Computed values

| Compound | Symmetry | Method | Mean atomic volume [Å³ per atom] | measured |
|---|---|---|---|---|
| β-SbO2 | C2/c | MACE-MPA-0 (machine-learned potential) | 13.8 | volume = 12.66 Å³/atom (diffraction) |
| YScO3 | R3 | SevenNet-0 (machine-learned potential) | 14.0 | - |
| Zr2TiSnN4Cl4 | Fmm2 | PBE+D3(BJ) | 19.0 | - |
| galena (PbS) | Fm-3m | PBEsol | 25.7 | volume = 26.15 Å³/atom (diffraction) |